Simulation summary

At the GGA-PBEsol level, Nb₃Ni₂Si in #227 shows a calculated band gap of 0.0 eV.

According to HSE, BaLa₂S₅Zn in #140 has a volume of 24 Å³/atom. Measurements on BaLa2S5Zn (I4/mcm) find a volume of 24.20 Å³/atom (diffraction).